formula; space group; system; functional; remark; result; lab value
Mg₈Hg₄Zn₄TeS₁₅; #8; -; r²SCANh; -; formation energy from the elements -1.11 eV atom⁻¹; -
CuInSnS₄ thiospinel(1 1 0) surface; #74; -; r²SCAN+rVV10; -; VBM depth below vacuum 5.70 eV; -
Sc5TeSe5; C2/m; -; r²SCAN; -; "density ρ 4.92 g/cm³; decomposition energy ΔE_d (compound minus competing phases) 70 meV per atom; cohesion energy 4.97 eV atom⁻¹; total DOS at the Fermi energy 0.46 per eV per atom"; -
ordered Hg₀.₇₅Zn₀.₂₅Te; #215; -; HSE06+D3; -; formation energy from the elements -0.27 eV atom⁻¹; -
TiV2O4; Cmmm; (201) surface; r²SCAN; on (201), O next to V, H to Ti; "kinetic barrier to dissociative adsorption of H₂O gas with the r2SCAN meta-GGA 0.91 eV; kinetic barrier to dissociation of surface-bound H₂O with the r2SCAN meta-GGA 1.76 eV; r²SCAN transition state energy for dissociative chemisorption of H₂O 0.91 eV"; -
Ca₂Pd₂Ga; #43; -; r²SCAN; -; "density ρ 5.57 g/cm³; decomposition energy ΔE_d (compound minus competing phases) 14 meV per atom; cohesion energy 3.83 eV atom⁻¹; total DOS at the Fermi energy 0.45 per eV per atom"; -
BaCa₂Al₂Si₂(0 0 1) surface; #71; -; r²SCAN; on (001), next to Ca and Si; "kinetic barrier to dissociation of surface-bound H₂ with the r2SCAN meta-GGA 0.33 eV; kinetic barrier to dissociative adsorption of H₂ gas with the r2SCAN meta-GGA 0.262 eV; r2SCAN dissociative adsorption energy of H₂ (adjacent fragments) -0.07 eV; r²SCAN transition state energy for dissociative chemisorption of H₂ 0.26 eV"; -
face-centered cubic Ne; -; -; HSE06; -; computed smallest direct band-gap energy E_g,dir 14.35 eV; band gap 21.7 eV (exciton series limit in absorption and reflection)
Pm₄HgSe₃; #139; -; r²SCAN; 4f moments left out; net magnetization 0.00 Bohr magnetons per atom; -
L10 MnPd; #123; -; the RPA on formation and cohesion (on r²SCAN's orbitals); from α-Mn; random-phase-approximation (RPA) formation energy -0.58 eV atom⁻¹; -
Ga₈BiAs₇; #216; -; r²SCAN+rVV10; -; "Wulff shape elongation 1; flatness of the Wulff construction 1; area fraction of the dominant facet family in the Wulff shape 84 %; weighted surface energy of the Wulff shape 0.764 J m⁻²; nanoparticle formation energy (size 5 nm) -0.204 eV atom⁻¹; particle sphericity from the Wulff construction 0.93"; -
NaTbO₂; #166; -; r²SCAN; -; "density ρ 6.37 g/cm³; decomposition energy ΔE_d (compound minus competing phases) 15 meV per atom"; -
Mg₃₂MoPt₁₆Sn₁₅; #1; -; r²SCAN; -; "shear modulus of elasticity 38 GPa; Young's modulus of elasticity 101 GPa"; -
Zr₆PtBi₂(101̄0) surface; #189; -; r²SCAN; -; WF 3.91 eV; -
NiV₃O₈; #1; Va_Ni⁰, Ni-rich limit; r²SCAN+U; -; formation enthalpy 2.94 eV; -
Ba₄Sb₂O; #107; -; G0W0@r²SCAN (with r²SCAN's spin-orbit coupling added); -; "computed spin-orbit-corrected G0W0 minimum direct gap 1.34 eV; computed offset of the smallest direct gap above the band gap in G0W0 with SOC 0.00 eV"; -
In₃₂P₃₁O; #215; -; r²SCAN+rVV10; -; "density ρ 4.79 g/cm³; decomposition energy ΔE_d (compound minus competing phases) 29 meV per atom; cohesion energy 3.45 eV atom⁻¹; total DOS at the Fermi energy 0.10 per eV per atom"; -
Nb₁₀C₇(1 5 1) surface; #12; -; LDA; -; WF 4.08 eV; -
LuIr₇; #225; -; r²SCAN, from the Fermi surface; -; direction-averaged plasma frequency 7.31 eV; -
CsCeZnTe₃; #63; -; r²SCAN+rVV10; the magnetic order is undecided; net magnetization 0.00 Bohr magnetons per atom; -
Tm₂O₂(CN₂); #164; -; HSE06; 4f levels left out; "computed smallest direct band-gap energy E_g,dir 5.27 eV; computed E_g (with SOC) 5.24 eV"; -
Zr₂Be₂In; #127; without spin polarization; r²SCAN; -; formation energy from the elements -0.35 eV atom⁻¹; -
Tb₂MgGe₂(3 0 1) surface; #127; -; GGA-PBEsol; -; surface formation energy 1.38 J m⁻²; -
Fe₆Ga₂B; #123; -; r²SCAN; -; "maximum local magnetic moment 2.75 μB; J_s 1.56 T; magnitude of the spin polarization at the Fermi level 41 %; magnetic energy difference ΔE = E_other − E_FM (lowest-energy other order) 51 meV per magnetic atom"; -